Calculated properties

DFT-PBEsol predicts that W₂Si₃ (I4/mmm) has a density of states N(E) averaged over approximately E_F ± 0.2 eV of 0.566 states/eV per atom, a direction-averaged ω_p of 5.341 eV, an intraband plasma frequency ω_p (E ∥ ab) of 5.541 eV, an ω_p ∥ c of 4.918 eV, a direction-averaged ρλ of 9.336 10⁻¹⁶ Ω m² and a resistivity–mean free path product in the basal plane of 8.356 10⁻¹⁶ Ω m².
RPBE gives fcc Cu (-1.6% (001) biaxial strain) a density of states N(E) averaged over approximately E_F ± 0.2 eV of 0.298 states/eV per atom, a mean carrier speed at the Fermi energy of 11.20 10⁵ m/s, a direction-averaged ω_p of 8.966 eV, an intraband plasma frequency ω_p (E ∥ ab) of 8.944 eV, an ω_p ∥ c of 9.008 eV and a direction-averaged ρλ of 6.883 10⁻¹⁶ Ω m². Experimentally, unstrained Cu (Fm-3m) has a plasma energy of 9.3 eV (optical constants), a plasma energy of 8.88 eV (Drude fit to measured dielectric function) and a plasma energy of 8.8 eV (Drude fit to optical data).
DFT (LDA) predicts that L12 Pt3In (Pm-3m) (-0.5% biaxial strain in the (001) plane) has a density of states N(E) averaged over approximately E_F ± 0.2 eV of 0.715 states/eV per atom, a mean carrier speed at the Fermi energy of 4.090 10⁵ m/s, a total energy per atom referenced to zero strain of 0.701 meV/atom and a mean biaxial stress (tension positive) of -1.361 GPa.
vdW-DF2 gives ordered Nb₀.₂₅Ta₀.₇₅ (P4/mmm) (lattice parameters set to NbMo₃ values) a density of states N(E) averaged over approximately E_F ± 0.2 eV of 1.380 states/eV per atom and a mean carrier speed at the Fermi energy of 5.279 10⁵ m/s.
DFT-PBEsol gives fcc Ag (-0.75% (001) biaxial strain) a density of states N(E) averaged over approximately E_F ± 0.2 eV of 0.262 states/eV per atom, a mean carrier speed at the Fermi energy of 14.20 10⁵ m/s, a direction-averaged ω_p of 9.199 eV, an intraband plasma frequency ω_p (E ∥ ab) of 9.196 eV, an ω_p ∥ c of 9.204 eV and a direction-averaged ρλ of 8.365 10⁻¹⁶ Ω m². Experimentally, unstrained Ag (Fm-3m) has a plasma energy of 9.2 eV (Drude fit with constant interband permittivity) and a plasma energy of 9.1 eV (Drude model parameter).
DFT-PBEsol predicts that AgAl₃ (I4/mmm) has a density of states N(E) averaged over approximately E_F ± 0.2 eV of 0.341 states/eV per atom, a mean carrier speed at the Fermi energy of 12.75 10⁵ m/s, a Hill-averaged shear modulus G_H of 25.77 GPa, a Hill-averaged Young's modulus of 70.68 GPa, a second-order elastic constant C11 of 155.7 GPa and a second-order elastic constant C12 of 65.75 GPa.
DFT-PBE predicts that TaRuCo₂ (P4/mmm) has a density of states N(E) averaged over approximately E_F ± 0.2 eV of 1.066 states/eV per atom, a mean carrier speed at the Fermi energy of 3.103 10⁵ m/s, a Hill-averaged shear modulus G_H of 129.1 GPa, a Hill-averaged Young's modulus of 331.4 GPa, a second-order elastic constant C11 of 366.2 GPa and a second-order elastic constant C12 of 230.4 GPa.
revPBE gives gamma-ZrH (P42/mmc) (+0.75% shear strain between [001] and [100]) a density of states N(E) averaged over approximately E_F ± 0.2 eV of 0.538 states/eV per atom, a mean carrier speed at the Fermi energy of 3.081 10⁵ m/s, a total energy per atom referenced to zero strain of 0.116 meV/atom and a shearing stress of 0.369 GPa.
DFT (LDA) gives CaAuAs (F4̄3m) a density of states N(E) averaged over approximately E_F ± 0.2 eV of 0.050 states/eV per atom.
DFT-PBE gives Nb₂CGa MAX phase (P6₃/mmc) a density of states N(E) averaged over approximately E_F ± 0.2 eV of 0.426 states/eV per atom.
SCAN gives Ta₃Al (P6₃/mmc) a density of states N(E) averaged over approximately E_F ± 0.2 eV of 1.242 states/eV per atom.
DFT-PBEsol gives fluorite-type AuIn₂ a density of states N(E) averaged over approximately E_F ± 0.2 eV of 0.349 states/eV per atom, a mean carrier speed at the Fermi energy of 11.30 10⁵ m/s, a direction-averaged ω_p of 7.369 eV and a direction-averaged ρλ of 11.24 10⁻¹⁶ Ω m².
optB88-vdW predicts that AlB2-type ScB2 (P6/mmm) (+1.6% biaxial strain in the (10-10) plane, other dimensions held) has a density of states N(E) averaged over approximately E_F ± 0.2 eV of 0.313 states/eV per atom and a mean carrier speed at the Fermi energy of 5.766 10⁵ m/s.
DFT-PBEsol gives RuGa (Pm3̄m) (lattice parameters set to RuSi values) a density of states N(E) averaged over approximately E_F ± 0.2 eV of 0.787 states/eV per atom and a mean carrier speed at the Fermi energy of 5.254 10⁵ m/s.
MS2 gives YHg2 (P6/mmm) a density of states N(E) averaged over approximately E_F ± 0.2 eV of 0.595 states/eV per atom and a mean carrier speed at the Fermi energy of 6.029 10⁵ m/s.
DFT (LDA) gives hcp Sc (pressure: 2 GPa) a density of states N(E) averaged over approximately E_F ± 0.2 eV of 1.794 states/eV per atom and a mean carrier speed at the Fermi energy of 2.667 10⁵ m/s.